DFT results

- GaB3N2As2 [Pmm2], on the lattice of GaB3N2P2: HSE03 computed smallest direct gap 1.559 eV
- NbFeSb [F-43m], +2.25% shear strain between [001] and [110]: B3LYP computed smallest direct gap 2.432 eV
- HfGeO4 [P-421m], -1.2% biaxial strain in the (001) plane: PW91 computed smallest direct gap 2.571 eV
- Li2PtGa [F-43m]: DFT (PBE) electronic DOS in a window of about ±0.2 eV centered on the Fermi energy 0.338 states/eV per atom, average Fermi velocity 8.639 10⁵ m/s
- WSeTe [P-6m2]: rev-vdW-DF2 V/N 22.9 A^3/atom
- Hf3TiO8 [Immm], +1.5% biaxial strain in the (001) plane: PET-OMAD-S (machine-learned potential) strain energy per atom 9.300 meV atom⁻¹, mean biaxial stress (tension positive) 8.119 GPa
- LiCdAuSn [F-43m]: DFT-LDA (remark: doubtful) average Fermi velocity 10.46 10⁵ m/s
- Ta2W2Si3Ge [Pmm2]: PET-OMAD-S (machine-learned potential) min. optical phonon freq. at Γ (imag. as negative) 72.61 cm⁻¹
- AlTi3HfN3 [P-3m1], +1% uniaxial strain along [0001]: HSE06 hybrid DFT computed band gap 0.00 eV
- Bi2RuTiO6 [R3]: r2SCAN meta-GGA computed band gap 0.54 eV
- zinc-blende Si0.5Ge0.5: PET-OMat-S (machine-learned potential) energy per atom referenced to the Cm structure 9.37 meV atom⁻¹
- perovskite MgKF3 [Pm-3m], +3% uniaxial strain along [110], other dimensions held: DFT (PBE) computed band gap 7.09 eV
- CuAu-type BiLi, +0.8% uniaxial strain along [100]: LDA (VWN)+SOC computed band gap 0.00 eV; vs lab value: unstrained BiLi (P4/mmm): band gap = 0 eV (a metal, no gap)
- Zn3S2Se [P3m1]: optB88-vdW direction-averaged hole mass mh (harmonic mean) 0.390 m_e
- W2MoO9 [Cmmm], +0.75% shear strain between [001] and [010]: DFT (PBEsol) mean nearest-neighbour (NN) spacing 1.901 angstrom, minimum distance from O to its nearest neighbors 1.897 angstrom, longest O–X distance (X = first-shell neighbor) 1.908 angstrom
- hcp Ta [P63/mmc]: DFT (PBEsol) density 16.58 g cm⁻³, mean nearest-neighbour (NN) spacing 2.866 angstrom, a 2.866 angstrom, c-axis length 5.093 angstrom, closest interatomic contact involving tantalum 2.866 angstrom; vs lab value: Ta (Im-3m): density = 16.67 g/cm³ (293 K, X-ray)
- NaSn3 [Pm-3m], +1.2% uniaxial strain along [001]: MACE-MPA-0 (machine-learned potential) strain energy per atom 0.355 meV atom⁻¹, uniaxial tensile stress (negative in compression) 0.359 GPa
- hexagonal GaInO3, at 1.5 GPa: DFT (PBEsol) a 3.320 angstrom, c-axis length 12.03 angstrom, density 6.724 g cm⁻³, mean nearest-neighbour (NN) spacing 1.987 angstrom, minimum distance from Ga to its nearest neighbors 1.917 angstrom, longest Ga–X distance (X = first-shell neighbor) 1.957 angstrom; vs lab value: GaInO3 (P63/mmc) at ambient pressure: a = 3.31, c = 12.039 Å (diffraction)
- SnO2 [P6_222]: DFT (PBE) E_form -1.24 eV/atom; vs lab value: SnO2 (cassiterite, P42/mnm): formation enthalpy = -581 kJ/mol (298 K)
- ordered PbSe0.5S0.5 [P4/mmm], +2.4% uniaxial strain along [001]: DFT (PBE) a 4.316 angstrom, c-axis length 6.260 angstrom, density 7.483 g cm⁻³, mean nearest-neighbour (NN) spacing 3.052 angstrom, minimum distance from S to its nearest neighbors 3.052 angstrom, longest S–X distance (X = first-shell neighbor) 3.130 angstrom
- MgCl2 [I-42d]: MACE-MPA-0 (machine-learned potential) V/N 33.5 A^3/atom; vs lab value: MgCl2 (P-3m1): volume = 22.68 Å³/atom (diffraction)
- CuPt-type In0.5Ga0.5As: PET-OMat-S (machine-learned potential) V/N 26.8 A^3/atom
- TaAlSr2O6 [P4/mmm]: DFT (PBE) V/N 12.4 A^3/atom
- GeMnFe3O7 [P6_3]: PBE+U total magnetic moment per atom 0.00 Bohr magnetons per atom
- ordered Ta0.5Nb0.5C [P-6m2], at 10 GPa: DFT (PBE) volume strain εV -3.721 %
- ordered InSe0.75S0.25 [P3m1]: PBE+D3(BJ) direction-averaged hole mass mh (harmonic mean) 0.153 m_e, Voigt–Reuss–Hill shear modulus 14.50 GPa, Young's modulus (Voigt–Reuss–Hill average) 37.00 GPa, second-order elastic constant C11 64.66 GPa, second-order elastic constant C12 21.38 GPa
- Ni5Ag2Ge4O14 [P-1]: r2SCAN meta-GGA total magnetic moment per atom 0.08 Bohr magnetons per atom
- CrSBr, two-dimensional crystal: DFT (PBEsol) total magnetic moment per atom 1.00 Bohr magnetons per atom
- In2GaAlN4 [P3m1], -1% biaxial strain in the (0001) plane: GW (G0W0@PBEsol) computed band gap 1.08 eV
- Tl2Cs2Br3Cl3 [Fmm2], +0.8% uniaxial strain along [010]: r2SCAN meta-GGA (remark: doubtful) direction-averaged hole mass mh (harmonic mean) 0.559 m_e
- Si2CGe [P3m1], +1.6% uniaxial strain along [11-20]: DFT (PBEsol) mean transverse strain ε_trans -0.529 %
- ordered Sn0.5Si0.5O2 [Cmmm]: PBEsol+D3(BJ) electron effective mass m* 0.27 m_e